Compound & Space group & System & Theory & Remark & Result & experiment \\
\hline
cadmoselite (cadmium selenide) & - & ε_[0001] = -1%, uniaxial & GLLB-SC & - & calculated band gap 1.4 eV & unstrained CdSe (hexagonal, P63mc): band gap 1.75 eV \\
NiSiC & #216 & - & GGA-PBE & - & density of states within about 0.2 eV of the Fermi level 0.307 states/eV per atom; mean Fermi velocity 4.906 10⁵ m/s & - \\
vacancy-ordered double perovskite rubidium hexaiodoplatinate & - & (001) biaxial strain, ε = -3% & GGA-PBEsol & - & volume 37 Å³/atom & unstrained Rb2PtI6 (Fm-3m): volume 39.20 Å³/atom (diffraction) \\
In8N5P3 & #156 & - & LDA & doubtful: it includes the strain energy of another functional's geometry & formation energy 0.0 eV/atom & - \\